Calculated properties

Within PBE, Ga<sub>5</sub>AlAsSb<sub>5</sub> in Cm is found to have a bulk modulus K of 47 GPa.
Within r2SCAN, Cs4SnGeI11Cl in Cm is found to have a Cs<sub>4</sub>SnGeCl<sub>12</sub>–Cs<sub>4</sub>SnGeI<sub>12</sub> mixing energy (R-3m endmembers as reference) of 6.419 meV per atom.
A neutral S-on-Te antisite in PtSTe in P-3m1 (24-atom cell, from the pure elements) was studied in LDA (remark: doubtful: it includes the strain energy of another functional's geometry), where its formation enthalpy equals -0.11 eV.
The (001) surface plane of MnFe<sub>2</sub>Co<sub>2</sub> in Immm (6.1 Å film) was studied in PBEsol (remark: doubtful), where its mean nearest-neighbour (NN) spacing equals 2.378 Å, its extent of the slab's atomic coordinates along the surface normal equals 4.735 Å and its shortest interatomic distance equals 2.368 Å.
Within MACE-MPA-0 (machine-learned potential), Ga2AlP3 in P3m1 is found to have a V/N of 20.9 Å³/atom.
A P dopant on a Se site (next to 3 Nb) in NbWS<sub>2</sub>Se<sub>2</sub> in P3m1 (1 in 8) was studied in PBE, where its density of states within about 0.4 eV of the Fermi energy equals 0.409 states/eV per atom.
Within r2SCAN, the (100) surface plane of ThOS in P4/nmm (5.9 Å film) is found to have a computed bandgap of 2.90 eV. In the lab, bulk ThOS (P4/nmm) shows a band gap of 2.22 eV (single crystal, single-crystal optical absorption).
The (0001) surface of Gd2O3 in R-3c (10.1 Å film) was studied in PBEsol, where its mean nearest-neighbour (NN) spacing equals 2.195 Å, its extent of the slab's atomic coordinates along the surface normal equals 8.875 Å and its shortest interatomic distance equals 2.081 Å.
Within PBEsol, neutral antisite Pt on the Ge sublattice in ordered PtGe<sub>0.5</sub>Si<sub>0.5</sub> in P4mm (32-atom cell) is found to have a density of states within about 0.4 eV of the Fermi energy of 0.219 states/eV per atom.
Within HSE06@PBE, neutral antisite Se on the Te sublattice (site 2 of 3) in a sheet of ordered Sb<sub>2</sub>Se<sub>0.5</sub>Te<sub>2.5</sub> (20-atom cell) is found to have a computed widest band gap in the vicinity of the Fermi level of 0.888 eV and a computed energy gap between occupied and unoccupied states of 0.888 eV.
A neutral H interstitial in PaN in Fm-3m (32-atom cell) was studied in PBEsol, where its density of states within about 0.4 eV of the Fermi energy equals 0.872 states/eV per atom.
Within PBEsol, the (110) surface plane of ordered Cs<sub>0.5</sub>K<sub>0.5</sub> in P4/mmm (12.2 Å film) is found to have a surface energy σ of 0.09 J m⁻².
Within PBEsol, a neutral Ge vacancy in Ge2SiN4 in I-42d (28-atom cell) is found to have an average displacement of first-nearest-neighbor atoms away from the defect site of 0.046 Å and a displacement d<sub>max</sub> of the most displaced host atom of 0.126 Å.
Cu<sub>3</sub>Al in P4/mmm was studied in PBEsol, where its lattice parameter along the a axis equals 3.629 Å and its unit cell dimension c equals 3.649 Å.
A neutral O-site vacancy (next to 4 Mg) in ordered Mg<sub>0.5</sub>Zn<sub>0.5</sub>O in P3m1 (32-atom cell, from the pure elements) was studied in PW91 (remark: doubtful: it includes the strain energy of another functional's geometry), where its formation enthalpy equals 6.11 eV.
Within LDA, a neutral Ta-site vacancy in KTaO<sub>3</sub> in Pm-3m (40-atom cell) is found to have a computed widest band gap in the vicinity of the Fermi level of 1.609 eV and a computed energy gap between occupied and unoccupied states of 0.000 eV. Experimentally, undoped KTaO3 (perovskite, Pm-3m) has a band gap of 3.5 eV.
Within PBEsol, ordered In<sub>0.25</sub>Ga<sub>0.75</sub>Sb in P-43m is found to have a formation energy from the elements of -0.09 eV atom⁻¹.
The (11-20) surface of Al5PAs4 in R3m (6.0 Å film) was studied in PBEsol (remark: doubtful: it includes the strain energy of another functional's geometry), where its surface energy σ equals 0.93 J m⁻².
The (100) surface plane of rutile-type CrO<sub>2</sub> (8.8 Å film) was studied in PBEsol, where its work function φ equals 5.98 eV.
Within r²SCAN+D3(BJ), an atomically thin sheet of MoSeTe in P-3m1 (4 layers) is found to have an electron effective mass of 0.59 mₑ.
A neutral Ta-site vacancy in ZrTa<sub>3</sub>C<sub>4</sub> in Pm-3m (32-atom cell) was studied in PBEsol, where its average displacement of first-nearest-neighbor atoms away from the defect site equals 0.065 Å and its displacement d<sub>max</sub> of the most displaced host atom equals 0.087 Å.
Within SevenNet-0+D3(BJ) (machine-learned potential), a sheet of Sb2Se2Te in R-3m (2 layers) is found to have a cleavage energy E<sub>cl</sub> of 0.52 J m⁻².
InAl3O6 in R3 was studied in PBE (remark: doubtful: it includes the strain energy of another functional's geometry), where its formation energy from the elements equals -2.54 eV atom⁻¹.
Within PBE, the (10-10) surface of GaAl5N6 in P31m (4.7 Å film) is found to have a surface energy σ of 2.28 J m⁻².
Within LDA, an atomically thin sheet of rhombohedral MoS<sub>2</sub> (1 layer) is found to have an electron affinity of 4.21 eV. Experiment gives MoS2 (P63/mmc) an electron affinity of 4 eV.
Within HSE06@PBE, the (010) surface plane of Ga<sub>6</sub>PAs<sub>5</sub> in Cm (6.1 Å film) is found to have an electron affinity of 4.50 eV.
A neutral Zr-site vacancy in Zr<sub>2</sub>Ta<sub>3</sub> in R-3m (35-atom cell) was studied in PBEsol, where its density of states within about 0.4 eV of the Fermi energy equals 1.242 states/eV per atom.
Within PBEsol, an atomically thin sheet of PbHfNP in R3m (1 layer) (remark: doubtful) is found to have a work function φ of 4.86 eV.
La<sub>3</sub>Y in P6<sub>3</sub>/mmc was studied in PBEsol, where its density of states within about 0.2 eV of the Fermi energy equals 1.817 states/eV per atom.
NbSeTe in P-3m1 was studied in rev-vdW-DF2, where its computed bandgap equals 0.00 eV.
The (11-20) surface plane of ZrSiC<sub>2</sub> in P3m1 (6.6 Å film) was studied in PBE0@PBE, where its electron affinity equals 3.04 eV.
Within MACE-MPA-0 (machine-learned potential), the (100) surface plane of MgMn<sub>2</sub>Ir in Ama2 (4.5 Å film) (remark: not the ground state) is found to have a surface energy σ of 1.25 J m⁻².